Computed values

Pb3Be3TeO14P2 in P321, no. 150 | r2SCAN+rVV10 | theoretical E_g^dir: 3.86 eV
KBiSI2 in P21/m | DFT-HSE06 | theoretical E_g^dir: 2.08 eV
SrHfO3 in Pnma | DFT-HSE06 | theoretical E_g^dir: 5.86 eV | density: 7.64 g/cm³ | energy relative to competing phases: -46 meV/atom [observed: density 7.6 g/cm³ (orthorhombic perovskite); SrHfO3 (Pnma): band gap 6.1 eV (film, spectroscopic ellipsometry)]
BaGeO2 in Cc, no. 9 | DFT-r2SCAN | theoretical E_g^dir: 2.95 eV
sodium molybdenum chloride (Na3MoCl6) in P-31c, no. 163 | r2SCAN+U+rVV10 | theoretical E_g^dir: 3.90 eV
BaMgTe2 in I4/mcm | DFT-HSE06 | theoretical E_g^dir: 1.97 eV
Sc2S3O11 in P-1, no. 2 | DFT-r2SCAN | theoretical E_g^dir: 4.37 eV
SiHS in R-3, no. 148 | DFT-HSE06 | theoretical E_g^dir: 4.04 eV
Cu2ZnB2S5 in C2221 | DFT-HSE06 | theoretical E_g^dir: 3.17 eV
perovskite TiYO3 | r2SCAN+U | theoretical E_g^dir: 1.27 eV [observed: band gap 1.0 eV (perovskite, Mott insulator)]
YSbO3 in R-3, no. 148 | r2SCAN+U | theoretical E_g^dir: 4.13 eV
rubidium nickel carbide (Rb2NiC2) in P-3m1, no. 164 | DFT-HSE06 | theoretical E_g^dir: 1.30 eV